Calculated properties

With HISS, we obtain for bcc Na (-1.5% isotropic strain within the (111) plane) a computed band gap of 0.00 eV. Measurements on unstrained Na (bcc, Im-3m) find a band gap of 0 eV (a metal, no gap).
With r2SCAN meta-GGA, we obtain for Al4NPAs2 (P-42m) a density of 3.415 g/cm³, a mean distance to the nearest neighbour of 2.153 Å, a lattice constant a of 5.278 Å, a lattice constant c of 5.285 Å and a mean distance from the Al site to its first shell of neighbours of 2.008 Å.
With DFT-LDA, we obtain for ordered In0.75Al0.25N (P-43m) (remark: doubtful: it includes the strain energy of another functional's geometry) a formation energy of -0.55 eV per atom.
With r2SCAN meta-GGA, we obtain for HfTaTi2N4 (Pmm2) (with the lattice vectors of HfZrTi2N4) a phonon-limited resistivity at 300 K of 33.0 μΩ cm.
Calculations on ScSb (P63/mmc) with HSEsol yield a volume of 25.1 Å³ per atom. Experiment gives ScSb (Fm-3m) a volume of 25.14 Å³/atom (diffraction).
Calculations on Cd3Hg2Zn3S8 (P3m1) (under an applied pressure of 1.5 GPa) with RS-DDH yield a computed smallest direct gap of 1.746 eV.
With MS1, we obtain for CoCu4Sn (F-43m) (remark: not the ground state; doubtful: the cell isn't fully relaxed) a volume of 13.1 Å³ per atom.
With r2SCAN0, we obtain for BaCo2F6 (P-31m) (uniaxially strained by +2.4% along [11-20]) a largest spin moment on one atom of 2.818 μB.